When In3Al2P3As2 [Cm] is calculated with DFT-PBEsol, the directional harmonic mean hole mass ⟨1/m_h*⟩⁻¹ is 0.183 m₀ and the median optical excitation energy is 4.015 eV.
When cuprite Cu₂O (+2.25% shear strain between [110] and [001]) is calculated with BEEF-vdW, the directional harmonic mean hole mass ⟨1/m_h*⟩⁻¹ is 0.571 m₀, the energy relative to the unstrained structure is 0.214 meV atom⁻¹ and the tangential stress is 0.223 GPa. Measurements on unstrained Cu2O (cuprite, Pn-3m) find a hole mass of 0.58 m_e.
When SnO [Pca21] is calculated with SCAN+rVV10, the directional harmonic mean hole mass ⟨1/m_h*⟩⁻¹ is 0.844 m₀ and the median optical excitation energy is 4.470 eV.
When tetragonal AlKSe₂ [I-42d] is calculated with vdW-DF3-opt1, the directional harmonic mean hole mass ⟨1/m_h*⟩⁻¹ is 0.628 m₀.
We ran vdW-DF3-opt1 on rhombohedral AgBC₄N₃P [R3m] (remark: doubtful) and found that its directional harmonic mean hole mass ⟨1/m_h*⟩⁻¹ is 2.385 m₀.
We ran r2SCAN+rVV10 on trigonal O₂SYb₂ [P-3m1] (at 12 GPa) (remark: 4f levels left out) and found that its directional harmonic mean hole mass ⟨1/m_h*⟩⁻¹ is 0.874 m₀.
We ran DFT-PBEsol on hexagonal BrCl₂Cs₃ [P-6m2] (remark: doubtful) and found that its directional harmonic mean hole mass ⟨1/m_h*⟩⁻¹ is 4.065 m₀.
When tetragonal Mg₂O₃Zn [I4/mmm] (-1% biaxial strain in the (100) plane) is calculated with mBJ (remark: doubtful), the directional harmonic mean hole mass ⟨1/m_h*⟩⁻¹ is 0.994 m₀.
When orthorhombic Cl₂H₅N [Imm2] is calculated with r2SCAN+D3(BJ) (remark: doubtful), the directional harmonic mean hole mass ⟨1/m_h*⟩⁻¹ is 1.713 m₀.
When CuAl3P2Te2 [P-4m2] is calculated with DFT-r2SCAN (remark: doubtful), the directional harmonic mean hole mass ⟨1/m_h*⟩⁻¹ is 0.431 m₀.
When monoclinic C₁₄H₈Te₂ [P2₁/c] is calculated with r2SCAN+D3(BJ) (remark: doubtful: two programs disagree under rVV10), the directional harmonic mean hole mass ⟨1/m_h*⟩⁻¹ is 2.057 m₀.
When trigonal BaMg₂O₈P₂ [P-3] (-3% biaxial strain in the (0001) plane) is calculated with DFT-HSE06 (remark: doubtful), the directional harmonic mean hole mass ⟨1/m_h*⟩⁻¹ is 4.845 m₀.
When monoclinic AgTe₂Y [C2/m] is calculated with TASK, the directional harmonic mean hole mass ⟨1/m_h*⟩⁻¹ is 0.349 m₀.
We ran DFT-r2SCAN on orthorhombic ordered Mg₀.₂Hg₀.₂Zn₀.₆S [Imm2] (on the lattice of MgHgZn3Se5) and found that its directional harmonic mean hole mass ⟨1/m_h*⟩⁻¹ is 0.516 m₀.
When tetragonal As₂GeMg [I-42d] (+2.4% biaxial strain in the (100) plane, other dimensions held) is calculated with DFT-r2SCAN, the directional harmonic mean hole mass ⟨1/m_h*⟩⁻¹ is 0.173 m₀, the energy relative to the unstrained structure is 10.88 meV atom⁻¹ and the average in-plane stress (tensile positive) is 2.869 GPa.
We ran OFR2 on monoclinic As₂OS₂ [C2/m] (remark: doubtful) and found that its directional harmonic mean hole mass ⟨1/m_h*⟩⁻¹ is 1.086 m₀.